DFT results

Q: What does r²SCAN+D3(BJ) give for a nanosheet of Hf₃Zr₂S₈Te₂ [Cm] (1L)?
A: The formation energy is -1.63 eV per atom.

Task: estimate the PBEsol result for Ti₅CN₄ (1 1 0) [I4/mmm] (film 6.3 angstroms in thickness).
Answer: calculated bandgap 0.00 eV

Task: estimate the r2SCAN result for a neutral Co vacancy in Hf₃Co₂Zn₃ [P31m] (24 atoms/cell).
Answer: average DOS within approximately ±0.4 eV of the Fermi level 0.613 states/eV per atom

Q: What does SCAN+rVV10 give for ZrIr₆Al₅ (0 1 0) [Cmmm] (film 6.3 angstroms in thickness)?
A: The average DOS within approximately ±0.2 eV of the Fermi level is 0.752 states/eV per atom.

Q: What does HSE06 give for CdAl4SbAs3Se [Pm]?
A: The average distance from As to its 4 nearest neighbors is 2.491 Å.

Task: estimate the PET-OMat-S (machine-learned potential) result for a neutral Ni vacancy in Ni₆Zn₂C [Fm-3m] (36-atom cell, chemical potentials of the pure elements).
Answer: formation energy 1.49 eV

Q: What does r2SCAN give for Co₃Pd (1 1 1) [Pm-3m] (film 6.2 angstroms in thickness)?
A: The ⟨dNN⟩ is 2.485 Å, the slab thickness between the outermost nuclei is 4.445 Å and the shortest interatomic distance d_min is 2.455 Å.

Task: estimate the r²SCAN+rVV10+SOC result for BaPt₂Sb₂ (1 1 0) [C2/m] (film 4.8 angstroms in thickness).
Answer: average DOS within approximately ±0.2 eV of the Fermi level 0.496 states/eV per atom

Q: What does HSE06 give for a Bi substitutional on Ge (site 4 of 7) in SnGe₇SeTe₇ [P1] (1 out of 14) (remark: doubtful: the cell isn't fully relaxed)?
A: The calculated largest gap near EF is 0.362 eV and the calculated ε(lowest unoccupied) − ε(highest occupied) is 0.000 eV.

Q: What does PBEsol give for Br substituting for S (site 2 of 6) in a sheet of W4MoS6Te4 (1 in 18) (remark: doubtful)?
A: The M_tot per cell is 1 Bohr magnetons and the largest local magnetic moment (spin contribution) is 0.191 Bohr magnetons.

Task: estimate the r2SCAN result for the (100) surface of FeRhCu2 [I-4m2] (7.3 Å film).
Answer: specific surface energy 2.11 J m⁻²

Task: estimate the HSEsol result for BaSnS₃ (0 1 0) [Pnma] (film 3.9 angstroms in thickness).
Answer: calculated minimum direct band gap 3.810 eV

Task: estimate the r2SCAN result for a neutral As-on-Al antisite defect (site 3 of 5) in InAl₇As₈ [Pmm2] (32-atom cell, chemical potentials of the pure elements).
Answer: formation energy 2.63 eV

Task: estimate the AM05 result for a neutral Al vacancy (site 1 of 3) in PtAgCuAl₃ [Pmm2] (24-atom cell, chemical potentials of the pure elements) (remark: doubtful: it includes the strain energy of another functional's geometry).
Answer: formation energy 2.59 eV

Task: estimate the HSE06 result for ScCo2Ga3 [Cmcm].
Answer: average volume per atom 14.5 Å³ per atom

Q: What does HSE06+D3(BJ) give for PtV₂S₆ [C2/m]?
A: The calculated bandgap is 0.00 eV.

Task: estimate the HSE06 result for a neutral C-on-Si antisite defect in TaSiC₂ [P-4m2] (32 atoms/cell).
Answer: average DOS within approximately ±0.4 eV of the Fermi level 0.202 states/eV per atom

Task: estimate the HSE06 result for a C substitutional on O (site 2 of 4) in α-Cu₃V₂O₈ (1 out of 16) (remark: doubtful).
Answer: calculated largest gap near EF 1.659 eV
When undoped Cu3V2O8 (P-1) is measured, the band gap is 2.18 eV (powder, diffuse reflectance).

Q: What does PBEsol give for a neutral Zn vacancy in Y3Rh2AuZn3 [P31m] (27-atom cell, from the pure elements)?
A: The formation energy is 1.47 eV.

Q: What does HSE06 give for Hf₄ZnInN₂ [P-6m2]?
A: The average DOS within approximately ±0.4 eV of the Fermi level is 0.260 states/eV per atom.

Q: What does PET-MAD-S 1.6 (machine-learned potential) give for Ba₃Al₂GeSi (1 0 0) [Imm2] (film 10.7 angstroms in thickness)?
A: The specific surface energy is 0.81 J m⁻².

Task: estimate the r²SCAN+D3(BJ) result for a nanosheet of AlPSe₃ [R3] (1L).
Answer: directional harmonic mean hole mass ⟨1/mh*⟩⁻¹ 0.366 m0

Q: What does rVV10 give for monoclinic AlNbO₄ (1 1 0) (film 7.2 angstroms in thickness) (remark: doubtful: it includes the strain energy of another functional's geometry)?
A: The specific surface energy is 0.94 J m⁻².

Task: estimate the r²SCAN+rVV10 result for a neutral S vacancy in SnS [P2₁/m] (supercell of 32 atoms, under tin-rich conditions).
Answer: formation energy 1.27 eV

Task: estimate the HISS result for BiMnSe₃ [P2₁/m].
Answer: largest local magnetic moment (spin contribution) 4.066 Bohr magnetons

Q: What does LDA give for a neutral P vacancy (4-fold site) in CaP₄ [P2₁/c] (supercell of 30 atoms, under calcium-rich conditions) (remark: doubtful: it includes the strain energy of another functional's geometry)?
A: The formation energy is 1.22 eV.

Q: What does PBEsol give for CaZnO₂ (10-10) [P3₁21] (film 11.0 angstroms in thickness)?
A: The IP is 4.88 eV.

Task: estimate the MS-PBEl result for a C substitutional on N (next to 4 Nb, 1 Ti and 1 Zr) in Zr₂TiNbN₄ [P4mm] (1 out of 16).
Answer: average DOS within approximately ±0.4 eV of the Fermi level 0.366 states/eV per atom

Task: estimate the LDA result for MgIn₂ [P-62m].
Answer: calculated bandgap 0.00 eV

Q: What does r2SCAN give for a neutral Ga vacancy in V6PtGa [Pm-3] (32-atom cell)?
A: The mean radial displacement of the defect's first coordination shell (positive outward) is -0.015 Å and the max. displacement of host atoms is 0.024 Å.

Q: What does r2SCAN give for a (001) slab of Ir₂Rh (around 11 angstroms thick, outermost rhodium swapped out for gold)?
A: The electron work function is 5.54 eV.

Q: What does LDA give for scheelite-type CaMoO₄ (0 0 1) (film 8.5 angstroms in thickness)?
A: The IP is 7.68 eV.